Simulation summary

- Ag2Te2Se [C2/m]: HSE06 density of states within about 0.2 eV of the Fermi level 0.358 states/eV per atom
- tetragonal Al2CuCo3 [P4mm, #99], +3% biaxial strain in the (001) plane, other dimensions held: PBEsol lowest optical phonon at the zone centre (negative if imaginary) 128.2 cm⁻¹
- rhombohedral KBrCl2 [R-3m, #166], +3% shear strain between [1-100] and [0001]: PBEsol lowest optical phonon at the zone centre (negative if imaginary) 77.32 cm⁻¹, mean electronic relative permittivity 2.625, long-wavelength refractive index (mean over directions) 1.620
- hexagonal Rh3BaB2 [P6/mmm, #191]: TM density of states within about 0.2 eV of the Fermi level 0.314 states/eV per atom
- monoclinic ordered PtSi0.25Ge0.75 [Pm, #6]: PBEsol density of states within about 0.4 eV of the Fermi level 0.264 states/eV per atom, shear modulus (Hill average) 64.05 GPa, Young's modulus (Hill average) 171.0 GPa, highest zone-centre vibration of the computed cell 370.0 cm⁻¹, energy of mixing from PtSi and PtGe in the Pnma structure 3.375 meV/atom, Poisson's ratio (Hill average) 0.335
- trigonal TiSiC2 [P3m1, #156]: PET-OMAD-S (machine-learned potential) elastic constant C44 65.66 GPa, Poisson's ratio (Hill average) 0.308, longitudinal speed of sound in a polycrystal 8.948 km/s, transverse speed of sound in a polycrystal 4.717 km/s, elastic Debye temperature 693.8 K
- rhombohedral CoNiGe2Si2 [R3m, #160]: PBEsol density of states within about 0.2 eV of the Fermi level 0.222 states/eV per atom, shear modulus (Hill average) 61.18 GPa, Young's modulus (Hill average) 161.7 GPa, elastic constant C11 242.7 GPa, elastic constant C12 113.0 GPa, elastic constant C13 101.4 GPa
- orthorhombic ordered Sn0.25Si0.75O2 [Immm, #71], on the lattice of SnGe3O8: r2SCAN calculated band gap 2.83 eV
- Al5C3N [P63mc], +1.5% biaxial strain in the (10-10) plane: evGW0@r²SCAN calculated band gap 1.51 eV; vs experiment: unstrained Al5C3N (alloy, P63/mmc): band gap = 2.2 eV
- FeSi2 [Fm-3m], -0.5% biaxial strain in the (111) plane: PBEsol density of states within about 0.2 eV of the Fermi level 0.868 states/eV per atom, mean Fermi velocity 4.088 10⁵ m/s, energy relative to the unstrained cell 0.359 meV/atom, mean in-plane stress, positive in tension -0.879 GPa
- orthorhombic ordered Mg0.5Cd0.5S0.25Se0.5Te0.25 [Amm2, #38]: PBEsol (remark: doubtful) mean electronic relative permittivity 6.140, long-wavelength refractive index (mean over directions) 2.478
- trigonal NiIr2 [P-3m1, #164], +2% uniaxial strain along [11-20]: r2SCAN lattice constant a 2.681 Å, lattice constant c 6.329 Å, density 18.44 g/cm³, mean distance to the nearest neighbour 2.575 Å, shortest distance from Ni to its first shell of neighbours 2.575 Å, longest distance from Ni to its first shell of neighbours 2.733 Å
- trigonal ordered Hf0.5Ti0.5SeTe [P3m1, #156], +1% biaxial strain in the (0001) plane: PBEsol+DMFT largest lasting moment of a d shell in the paramagnet 0.105 μB, largest instantaneous moment of a d shell 1.487 μB, mass enhancement of the quasiparticles 1.117
- rhombohedral MnAuS2 [R-3m, #166]: SevenNet-l3i5 (machine-learned potential) shear modulus (Hill average) 32.10 GPa, Young's modulus (Hill average) 87.53 GPa, elastic constant C11 133.4 GPa, elastic constant C12 81.96 GPa, elastic constant C13 72.52 GPa, elastic constant C33 281.6 GPa
- Ba3MgO [Pm-3m]: PBEsol (remark: without LO-TO splitting) highest zone-center phonon frequency 138 cm-1
- tetragonal ordered LiIn0.5Ga0.5O2 [I-4, #82], at 12 GPa: HSE06 calculated band gap 4.13 eV
- zinc-blende CdO: HSE06 calculated band gap 0.99 eV; vs experiment: CdO (phase not stated): optical gap = 2.1 eV (table mostly from optical gaps)
- Cd5Se3Te2 [R3m], +1.5% uniaxial strain along [0001]: bond-order (force field) lowest optical phonon at the zone centre (negative if imaginary) 29.63 cm⁻¹
- tetragonal Ni2CoFe3 [P4/mmm, #123]: PBEsol bulk modulus 194 GPa
- WTi5C4Si2 [P3m1]: r2SCAN formation energy -0.84 eV/atom
- orthorhombic GaIn2Ni3Fe3Nb3 [Imm2, #44]: HSE06 (remark: doubtful: the cell isn't fully relaxed) net magnetic moment 0.58 μB/atom
- NiAs-type SnPt, -1.5% biaxial strain in the (0001) plane: r2SCAN density of states within about 0.2 eV of the Fermi level 0.345 states/eV per atom, mean Fermi velocity 10.15 10⁵ m/s, energy relative to the unstrained cell 8.100 meV/atom, mean in-plane stress, positive in tension -4.268 GPa
- orthorhombic SnCuAg [Imm2, #44]: HSE06 calculated band gap 0.00 eV
- monoclinic Pt2TiSe5Te [Cm, #8], at 1.5 GPa: r²SCAN+D3(BJ) lattice constant a 6.225 Å, lattice constant b 10.91 Å, lattice constant c 6.225 Å, density 7.947 g/cm³, mean distance to the nearest neighbour 2.502 Å, shortest distance from Te to its first shell of neighbours 2.624 Å
- Al2AsP [C222]: PET-OMat-S (machine-learned potential) lowest optical phonon at the zone centre (negative if imaginary) 97.66 cm⁻¹, mean lattice thermal conductivity at 300 K 35.23 W/(m K), mean lattice thermal conductivity at 300 K with a single isotope of each element 35.23 W/(m K)
- orthorhombic PdSr2O4 [Cmmm, #65]: r2SCAN (remark: doubtful) static dielectric constant 11.6
- TiCu2Al [P63/mmc]: LDA (remark: doubtful: it includes the strain energy of another functional's geometry) formation energy -0.29 eV/atom
- trigonal In2La3Si [P-3m1, #164]: optB88-vdW (remark: doubtful: it includes the strain energy of another functional's geometry) formation energy -0.53 eV/atom
- trigonal Nb2Si3C5 [P3m1, #156]: LDA (remark: doubtful: it includes the strain energy of another functional's geometry) formation energy 0.08 eV/atom
- Mo2Ru [P4/mmm]: r2SCAN density of states within about 0.2 eV of the Fermi level 1.255 states/eV per atom, Drude plasma energy (mean over directions) 5.671 eV, Drude plasma energy (in the basal plane) 5.618 eV, Drude plasma energy (along c) 5.776 eV, resistivity times mean free path, ρλ (mean over directions) 6.730 10⁻¹⁶ Ω m², resistivity times mean free path, ρλ (in the basal plane) 6.662 10⁻¹⁶ Ω m²
- h-BN [P63/mmc, #194], +0.5% uniaxial strain along [11-20]: GFN1-xTB (tight binding) volume 9.3 Å³/atom; vs experiment: unstrained BN (P63/mmc): volume = 9.04 Å³/atom (diffraction)
- monoclinic ordered FrRbAg2Te0.5Se1.5 [Cm, #8]: r2SCAN mean electron effective mass 0.09 m_e